r2SCAN meta-GGA predicts that zinc-blende gallium antimonide (space group F-43m) has a volume per atom of 29 Å3/atom.
EAM (force field) gives FeCoPtNi (space group Pmmm) (-0.8% biaxial strain in the (010) plane) a volume per atom of 12 Å3/atom.
DFT (PBE) predicts that hafnium disilicide (space group Immm) has a volume per atom of 16 Å3/atom. As measured, HfSi2 (Cmcm) has a volume of 16.23 Å³/atom (diffraction).
PBE+U predicts that EuCuAl4 (space group Cmcm) has a volume per atom of 19 Å3/atom.
DFT (PBEsol) predicts that Co3Fe (space group Pm-3m) has a volume per atom of 11 Å3/atom.
LAK predicts that Ag3In (space group P-3m1) (-1.2% biaxial strain in the (0001) plane) has a volume per atom of 21 Å3/atom. Measurements on unstrained Ag3In (Pm-3m) find a volume of 17.79 Å³/atom (diffraction).
GFN1-xTB (tight binding) predicts that CGeSi4 (space group P3m1) has a volume per atom of 19 Å3/atom.
DFT (PBE) gives Ta6O13 (space group C2/m) (+2.4% biaxial strain in the (001) plane) a volume per atom of 14 Å3/atom.
DFT (PBEsol) predicts that Mn6SiSnC2 (space group P4/mmm) has a volume per atom of 11 Å3/atom.
PBE+D3(BJ) gives NiAs-type molybdenum mononitride (space group P63/mmc) a volume per atom of 10 Å3/atom. Experimentally, MoN (P63mc) has a volume of 10.01 Å³/atom (diffraction).
PET-OMAD-S (machine-learned potential) gives GaAl5As6 (space group Cm) (+2% uniaxial strain along [100]) a volume per atom of 23 Å3/atom.
PET-OMat-S (machine-learned potential) predicts that Co2HfSi2 (space group I4/mmm) (-1.2% biaxial strain in the (001) plane) has a volume per atom of 13 Å3/atom.
PET-OMat-S (machine-learned potential) predicts that CdBeSeTe (space group P3m1) has a volume per atom of 26 Å3/atom.
MACE-MPA-0 (machine-learned potential) predicts that Ta2VMn (space group P2/m) (-1% biaxial strain in the (001) plane) has a volume per atom of 15 Å3/atom.
DFT (PBEsol) predicts that Ca3PCl3 (space group Pm-3m) has a volume per atom of 25 Å3/atom. When it is measured, the volume is 26.22 Å³/atom (diffraction).
DFT (PBEsol) predicts that rock-salt vanadium nitride (space group Fm-3m) has a volume per atom of 9 Å3/atom. Experimentally, it has a volume of 8.79 Å³/atom (diffraction).